Calculated properties

formula & space group & system & functional & result & observed \\
\hline
lautite (CuAsS) & Pnma & - & DFT-r2SCAN & net spin moment 0.00 μB per atom & - \\
Nb₅Se & #65 & no spin & DFT-r2SCAN & formation energy from the elements -0.14 eV per atom & - \\
Fe5SiB2 & I4/mcm & (102) surface, slab: large & RPBE & RPBE-calculated hydrogen adsorption energy ΔE_H* -0.558 eV & - \\
Pd₂La₂O₇ & #227 & - & DFT-HSE06 & computed band gap E_g 2.04 eV & - \\
GaInO₂ & #166 & - & DFT-HSE06 & theoretical density 7.13 g/cm^3; formation energy with respect to competing phases 82 meV/atom & - \\
MgZn3O4 & Pmn21 & - & DFT-HSE06 & computed band gap E_g 3.19 eV & Mg0.25Zn0.75O (alloy, wurtzite, P63mc): band gap 3.8 eV (film, 300 K, optical absorption) \\
cubic TiCaO₃ & - & - & DFT-r2SCAN & formation energy from the elements -3.40 eV per atom & TiCaO3 (Pnma): formation enthalpy -1660.6 kJ/mol (298 K) \\
orthorhombic RhSi & - & - & DFT-r2SCAN & formation energy from the elements -0.84 eV per atom & RhSi (P213): formation enthalpy -122.17 kJ/mol, or -0.63312 eV/atom \\